First-principles data

NaMgCl₃ (R3c)
functional: r2SCAN
optical permittivity ε_opt: 2.67

Ca₄Cu₃IrN₄ (Cmmm)
functional: PBEsol
total magnetic moment per atom: 0.00 μB/atom

ThCI (C2/m)
functional: r²SCAN+rVV10
total magnetic moment per atom: 0.00 μB/atom

SrCd2O3 (R3m)
functional: r2SCAN
crystal density: 5.93 g/cm³
decomposition energy (negative if stable): 95 meV/atom
cohesion energy: 3.82 eV per atom

Mn₃RuOs (Imm2)
functional: r2SCAN
crystal density: 11.27 g/cm³
cohesion energy: 4.91 eV per atom
density of states at the Fermi level: 0.67 per eV per atom

InPb₂Sn₂ (I4/mmm)
functional: LDA
E_f: 0.03 eV per atom

RbSeO₂F (Pc)
functional: r2SCAN
E_f: -1.65 eV per atom

Ti2SiP (P63/mmc)
functional: r2SCAN
total magnetic moment per atom: 0.00 μB/atom

β-KBiP₂Se₆
functional: r²SCAN+rVV10
crystal density: 4.82 g/cm³
decomposition energy (negative if stable): -28 meV/atom
cohesion energy: 3.17 eV per atom

LiMnSb (F-43m)
functional: r2SCAN
total magnetic moment per atom: 0.00 μB/atom

PbI₂ (Pnnm)
functional: r2SCAN
optical permittivity ε_opt: 6.00
measured: PbI2 (P-3m1): electronic permittivity 7.2 (single crystal, in the basal plane, 300 K, spectroscopic ellipsometry)

LaCuBi2 (I4/mmm)
functional: r²SCAN+rVV10
maximum plasma frequency over all directions: 5.41 eV
ratio of the second-smallest to the smallest plasma frequency: 2.5

CaPd₂Ge₂ (I4/mmm)
functional: r²SCAN, with faces that a learned potential relaxed and DFT didn't
nanoparticle formation energy ΔEf at a size of 5 nm, using slab models relaxed only with a machine-learned interatomic potential: -0.554 eV per atom

monoclinic NiP₂
functional: r2SCAN
total magnetic moment per atom: 0.00 μB/atom

MgPdF₆ (R3̄)
functional: r2SCAN
high-frequency dielectric constant ε∞ (r2SCAN): 2.80

TlBiS2 (P63/mmc)
functional: optB86b-vdW
atomic volume: 26.9 Å³ per atom
measured: TlBiS2 (R-3m): volume 26.59 Å³/atom (295 K, diffraction)